DFT results

GaSnSb [P-3m1] by MACE-MPA-0 (machine-learned potential) -> atomic volume 32.2 Å³/atom
AlAsO4 (aluminum orthoarsenate) [Cmmm] by LDA -> atomic volume 8.7 Å³/atom [measured: AlAsO4 (P3121): volume 13.63 Å³/atom (293 K, diffraction)]
CuAu-type NbIr by r²SCAN -> atomic volume 15.8 Å³/atom [measured: volume 15.68 Å³/atom (diffraction)]
As3SbSe2Te4 [R3m] by SevenNet-l3i5+D3(BJ) (machine-learned potential) -> atomic volume 25.7 Å³/atom